Task: estimate the r²SCAN result for Th₂PtAg₂Hg (P6̄m2).
Answer: theoretical bandgap energy 0.00 eV

Q: What does HSE give for BAsO₃ (Cc)?
A: The theoretical bandgap energy is 5.88 eV.

Task: estimate the r²SCAN result for Mo₂Sb₃BO₁₂ (C2/c).
Answer: theoretical bandgap energy 2.75 eV

Q: What does r²SCAN give for Na₂Sm₃Hg₂Tl₂ (I4/mmm) (remark: 4f levels left out)?
A: The theoretical bandgap energy is 0.00 eV.

Task: estimate the r²SCAN result for NdNiAs₂ (P4/nmm) (remark: 4f levels left out).
Answer: theoretical bandgap energy 0.00 eV

Task: estimate the HSE result for KNa₂BO₃ (Pmmn).
Answer: theoretical bandgap energy 4.68 eV

Task: estimate the HSE result for rhombohedral KNbO₃.
Answer: theoretical bandgap energy 3.90 eV

Q: What does r²SCAN give for Ti₂CN (Pmmn)?
A: The theoretical bandgap energy is 0.00 eV.

Q: What does HSE give for Li₂SrGe (Pmmn)?
A: The theoretical bandgap energy is 0.00 eV.

Task: estimate the HSE result for KCaH3 (Pnma).
Answer: theoretical bandgap energy 4.53 eV

Task: estimate the r2SCAN+rVV10 result for Ba(NO₂)Cl (Pmmn).
Answer: theoretical bandgap energy 2.33 eV

Q: What does r²SCAN give for Cs₂MgSe₂ (Ibam)?
A: The theoretical bandgap energy is 2.88 eV.

Q: What does HSE give for Rb₃Ag₃As₂ (R3̄m)?
A: The theoretical bandgap energy is 1.89 eV.

Task: estimate the HSE result for K₂AgPBr₆ (Fm3̄m).
Answer: theoretical bandgap energy 0.92 eV

Task: estimate the r²SCAN result for AgBiS₂ (P4/nmm).
Answer: theoretical bandgap energy 0.09 eV
As measured, AgBiS2 (alloy, Fm-3m) has a band gap of 0.79 eV (photothermal deflection spectroscopy).

Task: estimate the HSE result for IrAsSe (Pmn2₁).
Answer: theoretical bandgap energy 1.14 eV

Task: estimate the HSE result for Zn₂NCl (Ima2).
Answer: theoretical bandgap energy 3.26 eV
As measured, Zn2NCl (Pna21) has a band gap of 3.21 eV.

Task: estimate the HSE result for Ba₂HgBr₆ (Fm3̄m).
Answer: theoretical bandgap energy 2.71 eV

Task: estimate the GGA-PBEsol result for CaMg₂PdAg₂ (P3̄m1).
Answer: theoretical bandgap energy 0.00 eV

Q: What does r2SCAN+rVV10 give for CsRbPdC₂ (Pmn2₁)?
A: The theoretical bandgap energy is 1.79 eV.

Q: What does HSE give for BaPoO₃ (R3̄c)?
A: The theoretical bandgap energy is 0.19 eV.

Task: estimate the HSE result for KNaHg₂F₆ (R3).
Answer: theoretical bandgap energy 3.13 eV

Q: What does r²SCAN give for LiNbRhAl (P4/nmm)?
A: The theoretical bandgap energy is 0.00 eV.

Q: What does r2SCAN+rVV10 give for Li₂MoO₄ (Pmn2₁)?
A: The theoretical bandgap energy is 4.88 eV.

Task: estimate the HSE result for Cs3AlCl6 (Fm-3m).
Answer: theoretical bandgap energy 5.94 eV

Task: estimate the DD-r2SCANH with spin-orbit coupling result for LaOF (F-43m).
Answer: theoretical bandgap energy 7.94 eV

Q: What does HSE give for TlOBr (C2/m)?
A: The theoretical bandgap energy is 1.36 eV.

Task: estimate the evGW0 result for Zn2SnO4 (P4122).
Answer: theoretical bandgap energy 4.04 eV

Q: What does r2SCAN+rVV10 give for LaIr₄Sn₃As₉ (R3)?
A: The theoretical bandgap energy is 0.33 eV.

Task: estimate the r²SCAN result for NbRhGe (Pnma).
Answer: theoretical bandgap energy 0.00 eV

Task: estimate the GW (G0W0@r2SCAN) result for RbGeBr₃ (R3m) (start: r²SCAN).
Answer: theoretical bandgap energy 1.86 eV
As measured, RbGeBr3 (perovskite) has a band gap of 2.74 eV.

Q: What does HSE give for RbAuO (I4/mmm)?
A: The theoretical bandgap energy is 2.70 eV.